Simulation summary

Li3Ti4F18 (R-3) was studied in r2SCAN, where its volume equals 16.5 Å³ per atom.
Within PBE, Zr3Rh3AlSn2 (P-62m) is found to have an E_form of -0.69 eV per atom.
CsTlO (#12) was studied in r2SCAN+rVV10, where its calculated density equals 7.13 g/cm3, its energy relative to the most stable decomposition products equals -98 meV atom⁻¹ and its cohesive energy Ec equals 3.13 eV per atom.
As measured, Al2O3 (R-3c) has a volume of 8.47 Å³/atom (diffraction). Within PBE, aluminum(III) oxide (#60) is found to have a volume of 8.6 Å³ per atom.